Calculated properties

We ran LAK on As5 B1 Ga2 In2 (No. 119) and found that its theoretical smallest direct gap is 0.513 eV.
When SnGeSe4 (C2/m) is calculated with rVV10, the shear modulus (Hill average) is 13.72 GPa, the Young's modulus (Hill average) is 36.59 GPa and the Poisson's ratio (Hill average) is 0.334.
When As2 Ba1 Mn1 O1 Ti1 (No. 47) is calculated with HSE06 hybrid DFT, the magnetic moment is 0.78 μB/atom.
When N (No. 71) (at 4.5 GPa) is calculated with MACE-MPA-0+D3(BJ) (machine-learned potential) (remark: doubtful: it relaxed to a cell whose proportions differ from the given one's by over 8%), the volume is 16.4 Å³/atom.
We ran vdW-DF2 on Cd2 Hg2 S1 Se2 Te1 (No. 6) and found that its highest zone-centre vibration of the computed cell is 208.8 cm⁻¹.
When C1 Sc1 Se1 Y1 (No. 187) is calculated with GGA-PBEsol (remark: without LO-TO splitting), the highest zone-center phonon is 542 cm-1.
When N1 Si1 Ti2 (No. 166) is calculated with rVV10, the theoretical band gap is 0.00 eV.
When Al7 P4 Sb3 (No. 160) is calculated with r2SCAN meta-GGA, the lattice constant a is 4.079 Å, the lattice constant c is 70.31 Å, the density is 3.335 g/cm³ and the mean distance to the nearest neighbour is 2.445 Å.
When Al1 In3 Sb4 (No. 215) is calculated with GGA-PBEsol, the formation energy is -0.08 eV/atom.
When Al1 As2 Ga4 P3 (No. 160) (-1.5% biaxial strain in the (10-10) plane) is calculated with HSE06 hybrid DFT, the theoretical smallest direct gap is 2.026 eV.
When Co1 Ni2 Ru3 (No. 47) is calculated with PET-OMat-S (machine-learned potential), the shear modulus (Hill average) is 116.7 GPa, the Young's modulus (Hill average) is 301.3 GPa, the Poisson's ratio (Hill average) is 0.290, the longitudinal speed of sound in a polycrystal is 6.051 km/s, the transverse speed of sound in a polycrystal is 3.289 km/s and the elastic Debye temperature is 473.3 K.
We ran r²SCAN+rVV10 on ilmenite-type NaMnCl3 (-1.5% biaxial strain in the (11-20) plane) and found that its theoretical band gap is 3.46 eV.
When Al1 In2 N5 Y2 (No. 166) is calculated with GGA-PBEsol, the formation energy is -0.83 eV/atom.
When As1 F1 Te1 (No. 156) is calculated with HSE06+D3, the theoretical band gap is 1.97 eV.
When Cd1 O6 Se1 Ti1 (No. 149) is calculated with HSE06 hybrid DFT, the lowest optical phonon at the zone centre (negative if imaginary) is 90.63 cm⁻¹.
We ran r2SCAN meta-GGA on Hg2Zn2TeS3 (Cm) and found that its mean distance from the Hg site to its 4 nearest neighbours is 2.628 Å.
When Ag2 Ba1 Se2 (No. 139) is calculated with PET-OMAD-S (machine-learned potential), the bulk modulus is 53 GPa.
We ran r²SCAN+D3(BJ)+SOC on monoclinic SiAs (C2/m) and found that its theoretical smallest direct gap is 1.302 eV. In experiments on SiAs (C2/m), the band gap is 1.45 eV (powder, diffuse reflectance).
When CoNi3Mn2 (P3m1) is calculated with GGA-PBEsol, the formation energy is 0.01 eV/atom.
When Ag1 Cd1 La1 Sb2 (No. 156) (at 1 GPa) is calculated with HSE06 hybrid DFT, the lowest optical phonon at the zone centre (negative if imaginary) is 46.70 cm⁻¹.
We ran GGA-PBEsol on BaZnBiBr (R-3m) and found that its volume is 33.2 Å³/atom.
We ran GGA-PBEsol on Cl6 Cs1 Pb1 Tl1 (No. 149) (-1% biaxial strain in the (11-20) plane) and found that its mean electronic relative permittivity is 3.090 and its long-wavelength refractive index (mean over directions) is 1.758.
We ran PBEsol+U on F6 Ga1 In1 Mn1 (No. 149) and found that its hole mass (harmonic mean over directions) is 1.513 m_e and its largest spin moment on one atom is 4.684 μB.
When H6 In1 Li1 Ru1 (No. 149) is calculated with DFT-LDA, the volume is 9.4 Å³/atom.
When Hg2 Se5 Sn4 Te1 (No. 156) is calculated with SCAN (remark: doubtful: it includes the strain energy of another functional's geometry), the formation energy is -0.24 eV/atom.
We ran rVV10 on V2ZrS5Te (P3m1) (on the lattice of V2MoS5Te) and found that its lowest optical phonon at the zone centre (negative if imaginary) is 18.53 cm⁻¹.
We ran r2SCAN meta-GGA on Pd5 Ru1 (No. 189) (-1.5% uniaxial strain along [11-20]) and found that its energy relative to the unstrained cell is 1.996 meV/atom and its uniaxial stress, positive in tension is -2.893 GPa.
When Sb2S2Se (R-3m) is calculated with rVV10, the theoretical band gap is 0.29 eV. Measurements on Sb2S2Se (alloy, Pnma) find a band gap of 1.42 eV (film, optical transmission).
When C1 N3 Ta1 W3 (No. 25) is calculated with r2SCAN meta-GGA, the density is 15.74 g/cm³, the mean distance to the nearest neighbour is 2.192 Å, the lattice constant a is 2.852 Å, the lattice constant b is 2.900 Å, the lattice constant c is 10.03 Å and the mean distance from the Ta site to its 6 nearest neighbours is 2.204 Å.
When Pb2 Pt1 S2 Se1 (No. 15) is calculated with MACE-MPA-0 (machine-learned potential), the formation energy is -0.33 eV/atom.
We ran SevenNet-l3i5 (machine-learned potential) on Cd1 Hg4 S3 Te2 (No. 8) and found that its shear modulus (Hill average) is 12.22 GPa, its Young's modulus (Hill average) is 33.34 GPa, its highest zone-centre vibration of the computed cell is 257.7 cm⁻¹, its Poisson's ratio (Hill average) is 0.365, its longitudinal speed of sound in a polycrystal is 2.885 km/s and its transverse speed of sound in a polycrystal is 1.331 km/s.
We ran HSE06+D3 on F2 Ti1 (No. 160) and found that its theoretical band gap is 2.21 eV.